Crystal & Symmetry & System & Method & Remark & Result & experiment \\
\hline
Sn3Si5 & Pmm2 & - & GFN1-xTB (tight binding) & - & elastic Debye temperature θ_D 293.6 K & - \\
TaNbN & #8 & +1.6% [100] uniaxial strain, lateral dimensions fixed & r²SCAN & - & average distance from each atom to its closest neighbor 2.161 Å; shortest bond length from Ta to its first coordination sphere 2.151 Å; longest Ta–X distance (X = first-shell neighbor) 2.180 Å & - \\
ZnGeN2 & Ima2 & at 20 GPa & r²SCAN & - & theoretical density 6.901 g/cm³; average distance from each atom to its closest neighbor 1.865 Å; shortest bond length from Zn to its first coordination sphere 1.983 Å; longest Zn–X distance (X = first-shell neighbor) 2.068 Å; volume change -25.84 % & - \\
As2S3 & - & free-standing 2D crystal & HSE06@PBE & - & calculated VBM–CBM gap 1.68 eV & - \\
SrHfO3 & #127 & (110)-plane biaxial strain: -3% & PET-OMAD-S (machine-learned potential) & - & energy relative to the unstrained structure 31.73 meV atom⁻¹; mean in-plane stress σ_∥ (positive = tensile) -13.26 GPa & - \\
Co2NiGe6 & P-3m1 & - & LDA & doubtful & electronic DOS in a window of about ±0.2 eV centered on the Fermi energy 0.291 states/eV per atom & - \\
RhCuAl4 & #65 & - & GGA-PBE & - & electronic DOS in a window of about ±0.2 eV centered on the Fermi energy 0.412 states/eV per atom & - \\
BaZrO3 & #65 & using the PbZrO3 cell parameters & HSE06@PBE & - & calculated VBM–CBM gap 4.90 eV & unstrained BaZrO3 (cubic perovskite, Pm-3m): band gap 5.33 eV \\
GaSc3N4 & Pm & - & PET-OMAD-S (machine-learned potential) & doubtful & mean atomic volume 12.6 A^3/atom & - \\
ordered Ga0.5Al0.5N & #156 & - & GGA-PBE & - & wavenumber of the lowest-lying optical phonon at the Brillouin zone centre (negative if imaginary) 198.0 1/cm & - \\
ZrPtP2F2 & Pm & - & vdW-DF-cx & doubtful: it includes the strain energy of another functional's geometry & ΔE_f -1.62 eV atom⁻¹ & - \\
Mg5ZnO6 & #157 & at 10 gigapascals & optB88-vdW & - & mean atomic volume 10.8 A^3/atom & - \\
TiAgAl2 & P4/mmm & at 6 GPa & GGA-PBE & - & electronic DOS in a window of about ±0.2 eV centered on the Fermi energy 0.475 states/eV per atom; average Fermi velocity 4.598 10⁵ m/s & - \\
SnGeSeTe & Pmm2 & - & r²SCAN & - & wavenumber of the lowest-lying optical phonon at the Brillouin zone centre (negative if imaginary) 21.61 1/cm & - \\
ordered Si0.5Sn0.25Ge0.25 & #115 & - & LAK & - & mean atomic volume 25.1 A^3/atom & - \\
ordered SnTe0.5S0.5 & #123 & using the Pb2TeS cell parameters & r²SCAN & - & bulk modulus B_0 35 GPa & - \\
tetragonal SrTiO3 & - & - & GGA-PBEsol & - & mean atomic volume 11.8 A^3/atom & volume 11.84 Å³/atom (diffraction) \\
ThGa & #62 & - & PET-OMat-S (machine-learned potential) & - & ΔE_f -0.53 eV atom⁻¹ & - \\
In2GaAlO6 & #187 & under biaxial strain of -4.5% in the (0001) plane, other dimensions fixed & HSE06@PBE & - & calculated smallest valence-to-conduction band gap at the same k-point 4.270 eV & - \\
SnGeO2 & Cmc21 & - & vdW-DF-cx & - & ΔE_f -1.29 eV atom⁻¹ & - \\
WZ AlAs & - & - & GGA-PBEsol & - & C33 146.8 GPa; C44 30.95 GPa; Voigt-Reuss-Hill Poisson ratio ν_VRH 0.277; H_V (empirical estimate) 5.738 GPa; aggregate compressional wave velocity V_P 5.772 km/s; shear sound speed (polycrystalline) 3.208 km/s & AlAs (F-43m): longitudinal speed of sound 5.7 km/s (approximate, derived from GaAs/AlAs superlattice line frequencies with elastic model, along growth axis, Raman folded acoustic phonons); AlAs (zincblende, F-43m): Poisson's ratio 0.26, Vickers hardness 5 GPa \\
MoRu2Co & #123 & - & GGA-PBE & - & wavenumber of the lowest-lying optical phonon at the Brillouin zone centre (negative if imaginary) 125.3 1/cm & - \\
PrCr4Ge2 & P42/mnm & - & GGA-PBE & - & a 7.398 Å; c-axis lattice parameter 4.140 Å & - \\
CuSe & P63mc & - & GGA-PBE & - & electronic DOS in a window of about ±0.2 eV centered on the Fermi energy 0.719 states/eV per atom; average Fermi velocity 4.937 10⁵ m/s & - \\
ordered In0.5Ga0.5S & #164 & (0001)-plane biaxial strain: -1.5% & PBE+D3(BJ) & - & static dielectric constant 9.3 & - \\
ordered In0.5Ga0.5O & - & free-standing 2D crystal & r²SCAN & doubtful & ionisation energy 7.83 eV & - \\
BiGe2InTe5 & #156 & - & LDA & - & mean atomic volume 28.7 A^3/atom & - \\
Ba2ZrTiO6 & #99 & -2% [100] uniaxial strain & LDA & - & mean atomic volume 13.2 A^3/atom & - \\
Pt3Ni3P2 & #115 & - & RPBE & - & electronic DOS in a window of about ±0.2 eV centered on the Fermi energy 0.959 states/eV per atom & - \\
Zn2AsBr & #160 & - & PBE+D3(BJ) & - & mean atomic volume 25.0 A^3/atom & - \\
ScAgCrO4 & #74 & - & PBE+U & - & ΔE_f -2.31 eV atom⁻¹ & - \\
ReWS2Se2 & #156 & - & PBE+D3(BJ) & - & electronic DOS in a window of about ±0.2 eV centered on the Fermi energy 0.487 states/eV per atom & - \\